Simulation summary

We ran DFT (LDA) on Hf2Ru2AsP (P-6) (+2% biaxial strain in the (0001) plane) and found that its strain normal to the (0001) plane is -2.006 %.
We ran PBE+U on rubidium calcium vanadium oxide (RbCa2V3O10) (P4/mmm) and found that its energy of formation is -2.7 eV per atom.
When cubic SrTiO3 (sheared by +2.25% between the [110] and [001] axes) is calculated with DFT-PBEsol (remark: without LO-TO splitting), the top optical phonon is 543 cm⁻¹. Experiment gives unstrained SrTiO3 (cubic perovskite, Pm-3m) a highest zone-centre phonon of 546 cm⁻¹ (earlier experimental reports).
We ran PBE+D3 on Cu2HgSiSe4 (I-4) (at a pressure of 4 GPa) and found that its calculated smallest direct gap is 0.396 eV.
We ran revPBE on zincblende GaP (remark: without LO-TO splitting) and found that its top optical phonon is 347 cm⁻¹. Experimentally, it has a highest zone-centre phonon of 366 cm⁻¹ (300 K, infrared reflectivity).
We ran DFT-PBE on ruthenium cobalt platinum silicide (Ru2CoPtSi8) (P2/m) (remark: doubtful: it includes the strain energy of another functional's geometry) and found that its energy of formation is -0.3 eV per atom.
When CdIBr (P4/nmm) (on the lattice of PbIBr) is calculated with DFT-PBE, the mean distance to the nearest neighbour is 3.318 Å and the mean distance from the Cd site to its 8 nearest neighbours is 3.339 Å.
We ran DFT-PBE on barium cobalt germanide (BaCoGe2) (Pnma) and found that its volume is 24 Å³ per atom.
When the Ni-Ag compound NiAg (P-6m2) is calculated with revPBE, the density of states at the Fermi level is 1.040 states/eV per atom, the mean Fermi velocity is 2.987 10⁵ m/s, the shear modulus (Hill average) is 44.13 GPa, the Young's modulus (Hill average) is 118.4 GPa, the elastic constant C11 is 198.1 GPa and the elastic constant C12 is 115.0 GPa.
We ran DFT-r2SCAN on barium zirconium niobium oxide (Ba2ZrNbO6) (P4/mmm) (-4.5% axial strain in the [001] direction) and found that its calculated band gap is 0.0 eV.
We ran HSEsol on SnGeSc2Sb2S8 (C222) (remark: doubtful: the step to a band edge, which was taken from another method's bands, may not hold here) and found that its calculated smallest direct gap is 0.456 eV.
We ran PBE+D2 on the Fe-Co-Pd-Ni compound FeCoPdNi (Pmmm) and found that its density of states within about 0.2 eV of the Fermi level is 0.776 states/eV per atom, its mean Fermi velocity is 3.328 10⁵ m/s, its spin polarisation near the Fermi level is -61.40 % and its largest spin moment on one atom is 2.968 μB.
When a freestanding sheet of HfSSe (strained +0.5% along both in-plane axes) is calculated with HSE06@PBE, the ionization potential is 6.2 eV.
When ordered Cd1.5Mg0.5SnO4 (Pm) (-1% equibiaxial strain in (100)) is calculated with DFT-PBEsol, the calculated band gap is 1.0 eV.
When Hf5NbN6 (C2/m) (+1.5% biaxial strain in the (001) plane) is calculated with DFT-PBE, the volume is 12 Å³ per atom.
When Sn (Cmmm) is calculated with DFT-r2SCAN (remark: doubtful), the density of states within about 0.2 eV of the Fermi level is 0.563 states/eV per atom.